compound	symmetry	case	theory	remark	result	measured
CsRbPdC2	P3m1	-	HISS+SOC	-	lowest zone-center optical phonon frequency (negative if imaginary) 34.72 1/cm	-
Sc2RuCu	Fm-3m	-	vdW-DF2	-	density of states N(E) averaged over approximately EF ± 0.2 eV 0.570 states/eV per atom; mean magnitude of the group velocity on the Fermi surface 5.219 10⁵ m/s	-
CuGa2AsSe2	I-4m2	-	MS2	-	volume per atom 22.2 Å³/atom	-
A15 Cr3Rh	-	(001) plane strained biaxially by -1%	r2SCAN-L	-	volume per atom 12.0 Å³/atom	-
Al3NiPt	P3m1	-	MS0	-	theoretical energy band gap 0.00 eV	-
Cu3SbS4	P-43m	(110) plane strained biaxially by -3%	r²SCAN	doubtful: the cells may differ in a second way, such as a distortion that only some of them made, so their differences needn't come from the stated change	minimum distance from S to its nearest neighbors 2.383 Å	-
YCr2AlO6	R3	R3 order with 62% unlike pairs	r2SCAN+rVV10	not the ground state	magnetic moment 0.60 Bohr magnetons per atom	-
In2Ga2Al3P7	R3m	-	LDA	doubtful: it includes the strain energy of another functional's geometry	formation energy from the elements -0.41 eV per atom	-
TeAs2	P-3m1	-	PET-MAD-S 1.6+D3(BJ) (machine-learned potential)	-	volume per atom 25.4 Å³/atom	-
Zn4STe3	R3m	-	Stillinger-Weber (force field)	-	K0 75 GPa	-
Rh2AgGe	P4/mmm	P4/mmm site ordering, fraction of unlike pairs = 33%	r²SCAN	-	D_calc 10.92 g cm⁻³; mean NN distance 2.607 Å	-
Lu3O	P6_322	-	HSE06	-	theoretical energy band gap 0.00 eV	-
N-Nb2O5	-	(001) plane strained biaxially by -3.6%	PET-MAD-S 1.6 (machine-learned potential)	-	volume per atom 13.2 Å³/atom	unstrained Nb2O5 (C2/c): volume 11.91 Å³/atom (diffraction)
Zr3VS2Se6	P3m1	-	rev-vdW-DF2	-	formation energy from the elements -1.23 eV per atom	-
hematophanite (Pb4Fe3O8Cl)	-	pressurized to 6 GPa	PBEsol+DMFT	-	largest lasting magnetic moment of any d shell in the paramagnetic regime 4.660 μ_B; largest instantaneous d-electron local moment 4.692 μ_B	-
Co3Ga2Al	I4/mmm	-	r²SCAN	-	density of states N(E) averaged over approximately EF ± 0.4 eV 0.547 states/eV per atom	-
Ni3Pd3AgBi	Amm2	magnetic ordering: ferromagnetic	SCAN+rVV10	-	density of states N(E) averaged over approximately EF ± 0.4 eV 0.786 states/eV per atom; electron spin polarization in an energy window around EF -46.32 %; maximum local spin moment 0.529 μ_B	-
Sn2MnSe3S3	Cm	+0.5% biaxial strain in the (001) plane	rVV10	-	magnetic moment 0.33 Bohr magnetons per atom	-
A-type Y2O3	P-3m1	-	sX-LDA	-	elastic constant C33 207.7 GPa; elastic constant C44 102.5 GPa; VRH Poisson's ratio 0.342; longitudinal wave speed cL in a polycrystal 6.632 km/s; transverse elastic wave velocity in the polycrystal 3.250 km/s; θD^el 464.7 K	Y2O3 (Ia-3): Poisson's ratio 0.3, longitudinal speed of sound 6.931 km/s (polycrystal, 99.7% dense, ultrasonic); Y2O3 (cubic, Ia-3): transverse speed of sound 3.609 km/s (polycrystal, 298 K, resonance), Debye temperature 465 K (single crystal)
Au4Ag4Ge	I4/mmm	-	HSE06	-	density of states N(E) averaged over approximately EF ± 0.2 eV 0.244 states/eV per atom	-
TaW2Al5	P4/mmm	-	HSE12s	-	density of states N(E) averaged over approximately EF ± 0.2 eV 0.422 states/eV per atom	-
LaY3Zn3Ga	R-3m	R-3m order with 50% unlike pairs	r²SCAN	-	D_calc 5.866 g cm⁻³; mean NN distance 3.054 Å; lattice parameter along the a axis 5.123 Å; c lattice constant 50.18 Å	-
SnPtNi6	P4/mmm	-	SOGGA	doubtful: it includes the strain energy of another functional's geometry	formation energy from the elements -0.15 eV per atom	-
BaMnSb2O8	C2/m	-	r²SCAN	-	formation energy from the elements -1.84 eV per atom	-
Hf3NbFe4	P4/mmm	-	WC	-	volume per atom 14.8 Å³/atom	-
HfMnCrO6	P312	-	r²SCAN	-	D_calc 6.834 g cm⁻³; mean NN distance 1.913 Å; lattice parameter along the a axis 4.873 Å; c lattice constant 4.507 Å; average of the 6 shortest interatomic distances from the Hf site 2.086 Å	-
Au3Cu3Sn2	Pmmm	-	TM	doubtful: it includes the strain energy of another functional's geometry	formation energy from the elements -0.05 eV per atom	-
In4NAs3	P3m1	on the lattice of In4NP3	PBEsol	-	density of states N(E) averaged over approximately EF ± 0.2 eV 0.086 states/eV per atom; G_VRH 18.88 GPa; Young's modulus E in the Hill approximation 52.99 GPa; elastic constant C11 114.0 GPa; elastic constant C12 78.16 GPa; elastic constant C13 72.12 GPa	-
TaAu2	Immm	-	BEEF-vdW	-	formation energy from the elements 0.04 eV per atom	-
Na2MnSiSe4	P-4	(100) plane strained biaxially by +1%	HSE12	-	theoretical energy band gap 3.33 eV	-
MgRuO4	I4_1/amd	-	HSE06	-	formation energy from the elements -1.29 eV per atom	-
Cr3Hf2Ta3C8	P2/m	uniaxial strain ∥ [001]: +4.5%	r²SCAN	-	magnetic moment 0.43 Bohr magnetons per atom	-